DFT results

tetragonal NaLiMgS2 (space group I-4m2, No. 119) was studied in DFT-LDA (remark: doubtful: it includes the strain energy of another functional's geometry), where its formation energy per atom equals -1.31 eV/atom.
Within r2SCAN meta-GGA, monoclinic BaCaN4 (space group C2, No. 5) (-2% biaxial strain in the (001) plane) is found to have a cell length a of 6.540 Å, a b-axis length of 4.090 Å, a length of lattice vector c of 7.023 Å, a ρ_calc of 4.248 g/cc, an average nearest-neighbor distance of 1.637 Å and a smallest first-neighbour distance of calcium of 2.324 Å.
tetragonal Y4Sn2N (space group I4/mmm, No. 139) was studied in PET-OMAD-S (machine-learned potential), where its minimum optical phonon frequency ω_min at the Γ point (imaginary modes negative) equals 84.66 cm⁻¹.
cubic CuZn3Te4 (space group P-43m, No. 215) (-1% biaxial strain in the (110) plane) was studied in HSE06 hybrid DFT, where its theoretical band gap equals 0.00 eV.
tetragonal Cs5AuO2Te (space group P4/mmm, No. 123) was studied in LAK (remark: doubtful: it includes the strain energy of another functional's geometry), where its formation energy per atom equals -1.23 eV/atom.
tetragonal VMnAl (space group I4mm, No. 107) was studied in DFT (PBEsol), where its theoretical band gap equals 0.00 eV.
tetragonal Ga4BAs5 (space group I-4, No. 82) was studied in HSE06 hybrid DFT, where its theoretical lowest direct band-gap energy E_dir equals 1.905 eV.
Within PBEsol+U, cubic cuprous nitride (space group Pm-3m, No. 221) (+2.25% biaxial strain in the (001) plane) is found to have a minimum optical phonon frequency ω_min at the Γ point (imaginary modes negative) of 90.31 cm⁻¹.
tetragonal yttrium niobate (space group I41/amd, No. 141) was studied in DFT (PBEsol), where its electron band mass equals 0.99 m₀.
triclinic AgTeO (space group P1, No. 1) (-2% biaxial strain in the (001) plane) was studied in r2SCAN meta-GGA, where its theoretical lowest direct band-gap energy E_dir equals 1.628 eV.
Nb3Sb (space group Pm-3n) (at 8 GPa) was studied in HSE06 hybrid DFT, where its theoretical band gap equals 0.00 eV. As measured, Nb3Sb (A15, Pm-3n) at ambient pressure has a band gap of 0 eV (a metal, no gap).
TiMg2 (space group P6/mmm) was studied in r2SCAN meta-GGA, where its formation energy per atom equals 0.25 eV/atom.
tetragonal Cu2InGaSe4 (space group I-42m, No. 121) was studied in PBEsol+D3(BJ) (remark: doubtful: it includes the strain energy of another functional's geometry), where its formation energy per atom equals -0.36 eV/atom.
trigonal YAlN2 (space group P3m1, No. 156) was studied in MGGAC, where its theoretical band gap equals 2.51 eV.
Within r2SCAN meta-GGA, wurtzite magnesium telluride (space group P63mc, No. 186) is found to have a cell volume per atom of 33.7 Å3/atom. As measured, MgTe (P63mc) has a volume of 32.42 Å³/atom (diffraction).
tetragonal YScIn2N4 (space group I-4m2, No. 119) (+1.5% biaxial strain in the (001) plane) was studied in PBEsol on HSE06 bands + spin-orbit coupling, where its μn (directional avg., T = 300 K) equals 432.9 cm2/V·s, its mean mobility of electrons parallel to the strained plane at T = 300 K equals 353.1 cm2/V·s, its 300 K electron mobility, perpendicular to the plane of strain equals 592.3 cm2/V·s, its average hole mobility in the strained plane at 300 K equals 24.64 cm2/V·s and its μp normal to the strained plane at 300 K equals 77.52 cm2/V·s.
orthorhombic ZrTa2TiB4 (space group Pmm2, No. 25) was studied in PET-MAD-S 1.6 (machine-learned potential), where its bulk modulus B equals 210 GPa.
Within PET-OMat-S (machine-learned potential), tetragonal CoPd3 (space group I4/mmm, No. 139) is found to have a formation energy per atom of 0.03 eV/atom.
Within AM05, Sc2NiP (space group Amm2) is found to have a cell volume per atom of 16.3 Å3/atom.
monoclinic SrSnHgO2Br2 (space group Cm, No. 8) was studied in DFT (PBEsol), where its minimum optical phonon frequency ω_min at the Γ point (imaginary modes negative) equals 56.74 cm⁻¹, its mean clamped-ion dielectric constant equals 5.278 and its direction-averaged n(0) equals 2.297.
orthorhombic TaMo3 (space group Cmcm, No. 63) was studied in HSE06 hybrid DFT, where its formation energy per atom equals -0.13 eV/atom.
tetragonal MgNiO2 (space group I41/amd, No. 141) (+2% biaxial strain in the (001) plane) was studied in HSE06 hybrid DFT (remark: not the ground state), where its cell volume per atom equals 9.5 Å3/atom.
Ca2Co3Cu (space group R-3m) (on the lattice of Ca2Co3Au) was studied in PBEsol+DMFT, where its maximum PM-phase persistent d-shell moment equals 1.009 Bohr magnetons, its maximum equal-time d-shell moment equals 1.615 Bohr magnetons and its quasiparticle mass renormalisation equals 3.695.
rhombohedral zinc silicon nitride (space group R-3m, No. 166) (+1% uniaxial strain along [11-20], other dimensions held) was studied in DFT-LDA, where its strain energy per atom equals 1.491 meV atom⁻¹ and its σ_uniaxial (tensile > 0) equals 5.612 GPa.
rhombohedral CsRbHBr (space group R3m, No. 160) was studied in r²SCAN+D3(BJ)-ATM, where its mean clamped-ion dielectric constant equals 2.608, its direction-averaged n(0) equals 1.615 and its refractive index difference ne − no equals 0.011.
tetragonal In2AlGaS4 (space group I-42m, No. 121) (on the lattice of In2AlGaSe4) was studied in HSE06 hybrid DFT, where its mean density of states in a window of roughly ±0.2 eV centred on EF equals 0.080 states/eV per atom.
hexagonal Mo2AuC (space group P63/mmc, No. 194) was studied in PET-OMAD-S (machine-learned potential), where its cell volume per atom equals 13.6 Å3/atom.
hexagonal silver aluminum oxide (space group P63/mmc, No. 194) (+3.38% shear strain between [11-20] and [0001]) was studied in PET-OMat-S (machine-learned potential), where its strain energy per atom equals 0.915 meV atom⁻¹ and its σ_shear equals 0.779 GPa.
Within r²SCAN+rVV10, full-Heusler CrCo2In is found to have a cell volume per atom of 12.9 Å3/atom.
Within TASK, HgMoO4 (space group C2/c) is found to have a theoretical band gap of 3.03 eV.
Within GW (G0W0 from r²SCAN), orthorhombic chlorine pentafluoride (space group Cmc21, No. 36) is found to have a theoretical band gap of 7.76 eV.
rhombohedral Mg4SeTe3 (space group R3m, No. 160) (on the lattice of Mg4STe3) was studied in DD-r²SCANH+SOC, where its theoretical lowest direct band-gap energy E_dir equals 3.404 eV.